AgNaO (space group F-43m, no. 216); SevenNet-0 (machine-learned potential); volume 15.5 Å³/atom; vs measured: AgNaO (I-4m2): volume = 17.37 Å³/atom (diffraction)
ordered Hf0.5Zr0.5O2 (space group P-4m2, no. 115), uniaxial [110] strain of +2%; vdW-DF2; mean electron effective mass 0.94 m_e